First-principles data

At the HSE06 level, TlLi2PO4 (I-42m) shows a formation energy of -2.1 eV/atom.
At the r²SCAN+D3(BJ)+SOC level, Al3Ga2PSb4 (R3m) shows a formation energy of -0.3 eV/atom.
According to PBEsol, Ag3LiPd2Y6 (I4mm) has a volume of 22 Å³/atom.
At the Stillinger-Weber (force field) level, mercury telluride (HgTe) (P4_2/mnm) (+1.5% biaxial strain in the (001) plane, other dimensions held) (remark: without LO-TO splitting) shows a highest zone-center phonon of 196 cm-1. Experiment gives HgTe (zinc blende, F-43m) a highest zone-centre phonon of 116 cm⁻¹ (film, 1.5 K, resonant Raman scattering).
According to r2SCAN, ZnCd4SeTe4 (Imm2) has a theoretical smallest direct gap of 1.091 eV.
According to r²SCAN+SOC, CdHg2Zn2Se5 (I-4m2) (-1% biaxial strain in the (001) plane) has a volume of 26 Å³/atom.
According to HSE06, Ca2C3 (Pnnm) has a theoretical smallest direct gap of 2.759 eV.
According to r2SCAN, lithium thiophosphate (Li3PS4) (I-42m) has a volume of 20 Å³/atom.
According to HSE06, Cd6TeSe5 (Cm) has a highest zone-centre vibration of the computed cell of 189.9 cm⁻¹ and an energy of mixing from CdSe and CdTe in the R3m structure of 9.460 meV/atom.
At the HSE06 level, InScYN3 (I4mm) (-0.8% biaxial strain in the (001) plane) shows a theoretical band gap of 1.7 eV.
According to MS2, InAl3PAsSb2 (Cm) (remark: doubtful: it includes the strain energy of another functional's geometry) has a formation energy of -0.3 eV/atom.
According to r2SCAN, Sn2V2Y (I4/mmm) (on the lattice of YV2Ge2) has a lowest optical phonon at the zone centre (negative if imaginary) of 79.81 cm⁻¹.
According to r2SCAN, SnNb4Zr4Ge3 (Amm2) has a volume of 19 Å³/atom.
At the r²SCAN+D3(BJ) level, NSe (C2/c) (at 2 GPa) (remark: without LO-TO splitting) shows a highest zone-center phonon of 814 cm-1.
According to r2SCAN, Ag5Pd (R32) has a density of 10.62 g/cm³, a mean distance to the nearest neighbour of 2.866 Å, a lattice constant a of 4.974 Å, a lattice constant c of 14.14 Å and a mean distance from the Pd site to its 12 nearest neighbours of 2.874 Å.
According to LDA, CsCO3 (R-3c) (remark: doubtful: it includes the strain energy of another functional's geometry) has a formation energy of -1.6 eV/atom.
At the HSE06 level, PdRuV6 (Pm-3) shows a density of states within about 0.2 eV of the Fermi level of 0.435 states/eV per atom.
According to SevenNet-0 (machine-learned potential), InTlNa2F6 (R3) has a lowest optical phonon at the zone centre (negative if imaginary) of 48.97 cm⁻¹.
According to MACE-MPA-0 (machine-learned potential), Sr2Li2BrCl5 (P1) has a lowest optical phonon at the zone centre (negative if imaginary) of 33.61 cm⁻¹.
According to PET-OMAD-S (machine-learned potential), YLa2K3Te6 (C2/m) has a volume of 37 Å³/atom.
At the HSE06+D3 level, LaBrI2 (Cmcm) (+1.5% biaxial strain in the (010) plane) shows a longest distance from I to its first shell of neighbours of 3.465 Å and a strain normal to the (010) plane of -0.879 %.
At the SevenNet-l3i5 (machine-learned potential) level, MgIn2HfO6 (R3) (-4.5% uniaxial strain along [11-20]) shows a lowest optical phonon at the zone centre (negative if imaginary) of 114.2 cm⁻¹.
According to GW (G₀W₀@r²SCAN), Al2ZnGeN4 (Pm) has a theoretical smallest direct gap of 3.380 eV.
According to PET-OMat-S+D3(BJ) (machine-learned potential), KRbH2Cl4 (I422) has a transverse speed of sound in a polycrystal of 1.798 km/s and an elastic Debye temperature of 205.0 K.
At the PET-MAD-S 1.6 (machine-learned potential) level, SnInAu2Ba (I-4m2) shows a bulk modulus of 61 GPa.
At the HSE06 level, GaCa2SbO6 (C2/m) shows a density of 5.313 g/cm³, a mean distance to the nearest neighbour of 2.040 Å, a lattice constant a of 9.426 Å, a lattice constant b of 5.463 Å, a lattice constant c of 5.468 Å and a β of the conventional cell of 125.3 °.
According to HISS, Ag4PtPd4 (I4/mmm) (+2% uniaxial strain along [001]) has a theoretical band gap of 0.0 eV.
According to HSE06, B19 TiPt (Pmma) has a volume of 15 Å³/atom. Measurements on TiPt (Pm-3m) find a volume of 16.26 Å³/atom (diffraction).
According to mBEEF, LaInSe3 (Pnma) has a hole mass (harmonic mean over directions) of 0.483 m_e.
At the BLYP level, PdNi3 (I4/mmm) (on the lattice of Pt3Pd) shows a magnetic moment of 0.6 μB/atom. Measurements on unstrained Ni0.75Pd0.25 (alloy, Fm-3m) find a saturation moment per atom of 0.59 μB.
According to r²SCAN+D4, BaSiP2O8 (C2/m) has an electron effective mass of 0.53 m_e.
According to HSE06+D3(BJ), Mo3TiS6Te2 (P3m1) has a density of states within about 0.4 eV of the Fermi level of 0.110 states/eV per atom, a shear modulus (Hill average) of 44.15 GPa, a Young's modulus (Hill average) of 108.4 GPa, an elastic constant C11 of 216.8 GPa, an elastic constant C12 of 53.76 GPa and an elastic constant C13 of 14.21 GPa.